Computed values

With EAM (force field), we obtain for TiMo7 (C2/m) (-3% uniaxial strain along [001]) a V/N of 15.6 Å3/atom.

With DFT (PBE), we obtain for YSc₂GaN₄ (R3̄m, #166) (R-3m order with 20% unlike pairs) a V/N of 11.9 Å3/atom.

Calculations on La₂Co₃AuSi₄ (P4̄m2, #115) with r2SCAN meta-GGA (remark: doubtful) yield a V/N of 17.0 Å3/atom.

With GFN1-xTB (tight binding), we obtain for 1T-platinum(IV) sulfide (P3̄m1, #164) a V/N of 16.1 Å3/atom. In experiments on it, the volume is 18.26 Å³/atom (diffraction).

Calculations on ilmenite-type MnGeO3 (R-3) (+2% uniaxial strain along [0001]) with rigid-ion Morse (force field) yield a V/N of 10.7 Å3/atom. Experimentally, unstrained MnGeO3 (Pbca) has a volume of 12.20 Å³/atom (diffraction).

Calculations on In3GaSbAs3 (R3m) (-1% biaxial strain in the (0001) plane) with MACE-MPA-0 (machine-learned potential) yield a V/N of 29.3 Å3/atom.

Calculations on Ge₃SiC₂ (P3m1, #156) with GFN1-xTB (tight binding) yield a V/N of 17.4 Å3/atom.

With r2SCAN meta-GGA, we obtain for Ir₂PtPdSi₄ (Pm, #6) (-1.6% biaxial strain in the (001) plane) a V/N of 14.3 Å3/atom.

With PBE+D3(BJ), we obtain for BeBrCl (Pbam, #55) (-1% uniaxial strain along [001]) a V/N of 24.4 Å3/atom.

With DFT (PBEsol), we obtain for TiWO₅ (I4mm, #107) (at 20 GPa) a V/N of 13.9 Å3/atom.

With rigid-ion Morse (force field), we obtain for SnSiO₄ (Cmmm, #65) (-2% biaxial strain in the (001) plane) a V/N of 9.8 Å3/atom.

Calculations on BaCaTi₂O₆ (P4/mmm, #123) (+1% biaxial strain in the (001) plane) with PET-MAD-S 1.6+D3(BJ) (machine-learned potential) yield a V/N of 12.1 Å3/atom.